Computed values

At the r2SCAN+rVV10 level, LuBi2O4Cl (P4/mmm) shows a volume of 16.1 Å³ per atom. In experiments on LuBi2O4Cl (P4/mmm), the volume is 16.18 Å³/atom (diffraction).

At the r2SCAN+rVV10 level, half-Heusler LiCaAs (F-43m) shows a density of 2.78 g/cm³, an energy above competing phases of 106 meV/atom and a cohesive energy of 3.43 eV/atom.

According to DFT-r2SCAN, Ba2TiSnN4 (P4/nmm) has an energy of formation of -0.93 eV per atom.

At the DFT-r2SCAN level, BaMnON (P4/nmm) shows a density of 6.17 g/cm³ and a cohesive energy of 4.90 eV/atom.

According to DFT-r2SCAN, tantalum hemihydride (Ta2H) (P23) has a theoretical band gap of 0.00 eV.

According to DFT-r2SCAN, ZrTiHgZn (F-43m) has a volume of 18.6 Å³ per atom.

According to DFT-r2SCAN, VPtSi (Pnma) has a shear modulus of 102 GPa and a Young's modulus of 257 GPa.

According to DFT-r2SCAN, Sc5NiSi2 (Ama2) has a volume of 19.3 Å³ per atom.

According to DFT-PBEsol, Lu5YCr2O12 (P1) has a net moment of 0.00 μB per atom.

According to DFT-r2SCAN, BaIr2Ge2 (I4/mmm) has a density of 10.35 g/cm³, an energy above competing phases of -90 meV/atom, a cohesive energy of 5.49 eV/atom and a states at Fermi level of 0.20 per eV per atom.

At the DD-r2SCANH with spin-orbit coupling level, clinopyroxene ZnSiO3 (C2/c) shows a theoretical band gap of 7.43 eV.

At the DFT-PBE level, LaIr3 (R-3m) shows a net moment of 0.00 μB per atom.